Calculations on K2MnP2S6 in P2_1/c with r2SCAN+rVV10 yield a phonon cut-off frequency ν_max of 637 cm^-1, a highest zone-center longitudinal optical phonon frequency of 636 cm^-1, a phonon band center of 229 cm^-1, a Debye temperature θ_D from the average phonon frequency of 439 K, a largest gap in the phonon spectrum of 98 cm^-1 and a vibrational energy at 0 K of 42.5 meV/atom.
Calculations on AgMg2InSe4 in I-42m with r2SCAN yield a NLO coefficient d_powder of 9.88 pm/V, a maximum second-order NLO coefficient d for co-polarized fundamental and SH waves of 13.5 pm/V and a Miller δ of 0.102 pm/V.
Calculations on Ir7Si in Fm-3m with r2SCAN yield an elastic bulk modulus of 352 GPa.
With r2SCAN, we obtain for ZnSO4 in F-43m a formation energy from the elements of -1.47 eV per atom. In experiments on ZnSO4 (Pnma), the formation enthalpy is -978.55 kJ/mol (298 K).
Calculations on AuAsO4 in C2/c (at a temperature of 600 K) with r2SCAN yield a frequency below which phonons contribute 50% of κ_L of 44 cm^-1 and a frequency below which phonons contribute 90% of κ_L of 185 cm^-1.
With r2SCAN + spin-orbit coupling, we obtain for electron transport in alpha-Mg2V2O7 (remark: The electrons are so heavy that they may hop rather than move in bands, which the calculation assumes) a thermopower at 900 K for a doping level of 1e+18 cm⁻³ of -906 μV/K, a thermopower at 900 K for a doping level of 1e+19 cm⁻³ of -707 μV/K, a thermopower at 900 K for a doping level of 1e+20 cm⁻³ of -509 μV/K and a thermopower at 900 K for a doping level of 1e+21 cm⁻³ of -310 μV/K.
Calculations on La3Bi5O12 in I-43m with r2SCAN yield an E above hull of 0.0 meV/atom, a crystal binding energy relative to isolated atoms of 5.12 eV per atom, a ρ of 7.50 g/cm³ and a heat of formation with spin-orbit effects included of -2.154 eV per atom.
Calculations on Nd2WO6 in P2_12_12_1 with r2SCAN yield a static relative permittivity of 18.1.
Calculations on holes in In7GeIrO8 in F-43m with r2SCAN + spin-orbit coupling (remark: The undoped crystal's own electrons and holes change the coefficient by 10 μV/K or more up to 10¹⁸ per cm³ at 600 K and up to 10²⁰ at 900 K, and the second set's often at heavier doping and lower temperature too. Those values, of which some even have their sign reversed, hang on the gap, and on giving electrons and holes the same relaxation time. r2SCAN usually makes a gap too narrow. HSE06 gives these bands a gap of 1.29 eV; The holes are so heavy that they may hop rather than move in bands, which the calculation assumes) yield a thermopower at 900 K for a doping level of 1e+18 cm⁻³ of -338 μV/K, a thermopower at 900 K for a doping level of 1e+19 cm⁻³ of -39 μV/K, a thermopower at 900 K for a doping level of 1e+20 cm⁻³ of 406 μV/K and a thermopower at 900 K for a doping level of 1e+21 cm⁻³ of 220 μV/K.
With r2SCAN, we obtain for BaNdZn3GaO7 in P6_3mc (remark: has imaginary modes) a high-frequency dielectric constant of 3.81, a refractive index of 1.95, a n_max − n_min of 0.006, an optical reflectivity at photon energies below E_g of 0.104, an electronic polarizability of 21.7 Å³ per formula unit and an ω_LO,max of 692 cm^-1.
Calculations on Na3PaF8 in I4/mmm with r2SCAN yield a 1D u_rms(Na) at 0 K of 0.067 angstrom, a 1D u_rms(Pa) at 0 K of 0.030 angstrom and a 1D u_rms(F) at 0 K of 0.066 angstrom.
Calculations on BaMnSnF6 in P3 with r2SCAN+U and HSE06 (remark: signs depend on the cell's orientation) yield a d11 coefficient of 22.3 pC/N, a d14 coefficient of -0.9 pC/N, a d15 coefficient of -14.8 pC/N, a d22 coefficient of 1.9 pC/N, a d31 coefficient of -0.1 pC/N and a d33 coefficient of -9.6 pC/N.
With r2SCAN+rVV10, we obtain for CsTmCoS3 in Cmcm (at a temperature of 600 K) a κ_lat of 1.3 W/mK, a κ_L (isotopically pure) of 1.3 W/mK, a κ_ph with boundary scattering for 100 nm grains of 1.1 W/mK, a lattice component of thermal diffusivity of 0.80 mm²/s, a volumetric heat capacity at constant volume of 1.59 MJ/(m³ K) and a heat-capacity-weighted anharmonic linewidth (% of frequency) of 3.4.
Calculations on B19 WIr in Pmma (at 600 K) with r2SCAN yield a cubic-to-harmonic force ratio in percent at classical thermal displacements of 16, a four-phonon scattering as a percentage of all scattering of heat-carrying phonons of 31 and a percentage of κ_lat carried by phonon coherences of 0.00.
With r2SCAN+rVV10 and r2SCAN, we obtain for Mg2TeSe in I-42d a frequency of the strongest Raman-active phonon of 272 cm^-1, a Raman peak area percent (strongest line) of 59, a differential Raman cross section per unit volume of the strongest line of 96 ×10⁻⁹ per cm per sr, a Raman efficiency summed over all modes of 160 ×10⁻⁹ per cm per sr and a mean ε_∞ of 4.67.
Calculations on BaCu2O4 in I4_1/a (at a temperature of 600 K) with r2SCAN yield a frequency below which phonons contribute 50% of κ_L of 53 cm^-1 and a frequency below which phonons contribute 90% of κ_L of 171 cm^-1.
Calculations on electrons in MgBe2N2 in P-3m1 with r2SCAN + spin-orbit coupling yield a peak relaxation-time-normalized power factor at 300 K of 17 ×10¹⁰ W/(m K² s), a peak relaxation-time-normalized power factor at 600 K of 41 ×10¹⁰ W/(m K² s) and a peak relaxation-time-normalized power factor at 900 K of 69 ×10¹⁰ W/(m K² s).
With r2SCAN, we obtain for BiB2O4(OH) in P3_1 (remark: signs depend on the cell's orientation) an ionic contribution to the Pockels coefficient r33 of -6.64 pm/V, an ionic contribution to the Pockels coefficient r13 of -4.94 pm/V, an ionic contribution to the Pockels coefficient r22 of 1.49 pm/V, an ionic contribution to the Pockels coefficient r51 of -1.09 pm/V, an ionic contribution to the Pockels coefficient r11 of -0.71 pm/V and an ionic contribution to the Pockels coefficient r41 of 0.87 pm/V.
Calculations on AgMgPO4 in I-4 with r2SCAN yield an ω_LO,max of 1110 cm^-1.
Calculations on β-Cu3V2O8 with r2SCAN yield a constant-volume specific heat (Cv, 298 K) of 0.574 J/g·K.
Calculations on MnInAlS4 in I-4 with r2SCAN and HSE06 yield a C16 of 3.1 GPa.
Calculations on Hg2SnSiP4 in I-4 with r2SCAN yield a mean onsite force constant of the mercury atoms of 73 N/m, a mean onsite force constant of the tin atoms of 181 N/m, a mean onsite force constant of the silicon atoms of 222 N/m and a mean onsite force constant of the phosphorus atoms of 171 N/m.
With r2SCAN+U, we obtain for Sr2CrTaO6 in I4/m (remark: without LO-TO splitting) a highest Γ-point phonon frequency of 854 cm^-1.
Calculations on MgSiO3 post-perovskite in Cmcm with r2SCAN yield a slope of E_g(T) at T = 300 K of -1.05 meV/K, a band gap ZPR of -928 meV, a ΔE_g at 300 K relative to the static-lattice gap of -1078 meV, a change in band gap from 0 to 300 K of -150 meV and a mean ε_∞ of 3.20. In the lab, MgSiO3 (Pbca) shows an electronic permittivity of 2.66 (along c, 60 K, polarised infrared reflectance).
With r2SCAN, we obtain for Lu3AlO6 in R-3 an average LO phonon energy of 77 meV.
Calculations on Ca2TiSn2O8 in C2/m with r2SCAN yield a 1D u_rms(Ca) at 0 K of 0.047 angstrom, a 1D u_rms(Ti) at 0 K of 0.042 angstrom, a 1D u_rms(Sn) at 0 K of 0.032 angstrom and a 1D u_rms(O) at 0 K of 0.055 angstrom.
Calculations on trirutile LiFe2F6 in P4_2nm (at a temperature of 300 K) with r2SCAN+U yield an a-axis phonon thermal conductivity κ_ph of 3.5 W/mK, a b-axis lattice thermal conductivity of 3.5 W/mK and a lattice thermal conductivity along the c axis of 2.7 W/mK.
Calculations on Cd(H2PO4)2·2H2O in P2_1/c with HSE06 yield a high-frequency dielectric constant of 2.41, a refractive index of 1.55, a n_max − n_min of 0.073, an optical reflectivity at photon energies below E_g of 0.047 and an electronic polarizability of 15.1 Å³ per formula unit.
Calculations on electron transport in InAlP2 in P-4m2 with r2SCAN + spin-orbit coupling yield a thermopower at 600 K for a doping level of 1e+18 cm⁻³ of -590 μV/K, a thermopower at 600 K for a doping level of 1e+19 cm⁻³ of -394 μV/K, a thermopower at 600 K for a doping level of 1e+20 cm⁻³ of -215 μV/K and a thermopower at 600 K for a doping level of 1e+21 cm⁻³ of -82 μV/K.
With r2SCAN, we obtain for CaCu3O4 in Pm-3n a 1D u_rms(Ca) at 0 K of 0.043 angstrom, a 1D u_rms(Cu) at 0 K of 0.038 angstrom and a 1D u_rms(O) at 0 K of 0.054 angstrom.
With r2SCAN+rVV10, we obtain for Ba3SnO in Imma (at a temperature of 300 K) a cubic-to-harmonic force ratio in percent at classical thermal displacements of 18, a four-phonon scattering as a percentage of all scattering of heat-carrying phonons of 17 and a percentage of κ_lat carried by phonon coherences of 18.
With HSE06 + spin-orbit coupling, we obtain for electrons in SbSe in Imm2 a thermopower at 300 K for a doping level of 1e+18 cm⁻³ of 53 μV/K, a thermopower at 300 K for a doping level of 1e+19 cm⁻³ of -110 μV/K, a thermopower at 300 K for a doping level of 1e+20 cm⁻³ of -114 μV/K and a thermopower at 300 K for a doping level of 1e+21 cm⁻³ of -27 μV/K.